cubic MnNiAlSn (#216) was studied in DFT (PBE), where its magnetic moment equals 0.90 μ_B/atom.
Within DFT (PBEsol), rhombohedral EuSrAsI (#160) (shear strain of +6.75% between the [1-100] and [0001] directions) is found to have a magnetic moment of 1.75 μ_B/atom.
tetragonal RuFeAl2 (#123) (P = 4 GPa) was studied in DFT (r2SCAN) (remark: doubtful), where its magnetic moment equals 0.46 μ_B/atom.
Within DFT (LDA), rhombohedral TaCrC2 (#166) (keeping the TaWC2 lattice) is found to have a magnetic moment of 0.39 μ_B/atom.
Within PBE0, orthorhombic CaFeOS (#36) is found to have a magnetic moment of 0.00 μ_B/atom.
Within DFT (r2SCAN), monoclinic Li3Mn2Ni5O12 (#5) is found to have a magnetic moment of 0.59 μ_B/atom.
Ba2MnFeO6 (P4/mmm) was studied in DFT (PBE), where its magnetic moment equals 0.68 μ_B/atom.
Dy2Hf2O7 (Fd-3m) (+1.5% uniaxial strain along [110], other dimensions held) was studied in DFT (PBEsol), where its magnetic moment equals 0.91 μ_B/atom.
CsMnZrF7 (Cmcm) was studied in DFT (r2SCAN), where its magnetic moment equals 0.50 μ_B/atom.
Within DFT (PBE), monoclinic Fe3Ni4 (#12) (-3% (100) biaxial strain) is found to have a magnetic moment of 1.47 μ_B/atom.
Within DFT (r2SCAN), orthorhombic KCr2O4 (#62) is found to have a magnetic moment of 0.71 μ_B/atom.
Within DFT (PBE), trigonal VSn2S6 (#164) (+2% (0001) biaxial strain) is found to have a magnetic moment of 0.11 μ_B/atom.
Within DFT (PBEsol), Cs2TlMnH6 (Fm-3m) is found to have a magnetic moment of 0.36 μ_B/atom.
RuRhAl (Pmmm) was studied in AM05, where its magnetic moment equals 0.15 μ_B/atom.
Within PBE+U, orthorhombic H4CoO2Cl2 (#71) is found to have a magnetic moment of 0.33 μ_B/atom. Experimentally, H4CoO2Cl2 (C2/m) has a saturation moment per atom of 0.3333 μB (in a saturating field, 4 K, magnetization).
tetragonal Fe3Co2Ni (#123) was studied in DFT (r2SCAN), where its magnetic moment equals 2.24 μ_B/atom.
Within DFT (PBEsol), Ag2PbTiO4 (P-3m1) (at 4 GPa) is found to have a magnetic moment of 0.09 μ_B/atom.
orthorhombic Fe2SiP (#26) (AFM stacking of FM (001) layers) was studied in DFT (r2SCAN), where its magnetic moment equals 0.00 μ_B/atom.
monoclinic LiCo3O6 (#12) (+2% (001) biaxial strain) was studied in vdW-DF-C09, where its magnetic moment equals 0.20 μ_B/atom.
Within DFT (PBE), monoclinic Ru3MnO8 (#12) (+3% (001) biaxial strain) is found to have a magnetic moment of 0.16 μ_B/atom.
Within PW91, trigonal W3VSe4Te4 (#156) is found to have a magnetic moment of 0.07 μ_B/atom.
Ba2PbMoO6 (P4/mmm) was studied in revPBE, where its magnetic moment equals 0.06 μ_B/atom.
tetragonal Pb2TiTaO6 (#123) was studied in PW91, where its magnetic moment equals 0.03 μ_B/atom.
WMoO5 (C2/m) (C2/m order with 86% unlike pairs) was studied in DFT (r2SCAN), where its magnetic moment equals 0.18 μ_B/atom.
Co3Pd4Ni3 (Cm) (-0.8% uniaxial strain along [100]) was studied in DFT (PBEsol), where its magnetic moment equals 0.89 μ_B/atom.
A two-dimensional (2D) nanosheet of NiV2O6 (+1.5% in-plane biaxial strain) was studied in PBEsol+U, where its magnetic moment equals 0.22 μ_B/atom.
trigonal MnHgSSe (#156) (P = 2 GPa) was studied in DFT (PBEsol), where its magnetic moment equals 1.24 μ_B/atom.
Within DFT (PBEsol), cubic ScNiSb (#216) (keeping the LuNiSb lattice) is found to have a magnetic moment of 0.00 μ_B/atom.
Within DFT (PBEsol), orthorhombic TiTaO4 (#65) (+0.5% (100) biaxial strain) is found to have a magnetic moment of 0.11 μ_B/atom.
Within DFT (LDA), Fe2RuGa (Fm-3m) is found to have a magnetic moment of 1.17 μ_B/atom.
Within DFT (r2SCAN), cubic La2MnNiO6 (#225) is found to have a magnetic moment of 0.50 μ_B/atom. Experiment gives La2MnNiO6 (P21/c) a saturation moment per atom of 0.424 μB (polycrystal, magnetisation at 5 K and 5 T).
L10 NiFe (#123) was studied in DFT (PBE), where its magnetic moment equals 1.68 μ_B/atom. As measured, Fe0.5Ni0.5 (alloy, Fm-3m) has a saturation moment per atom of 1.69 μB (experimental value quoted from Swartzendruber et al.).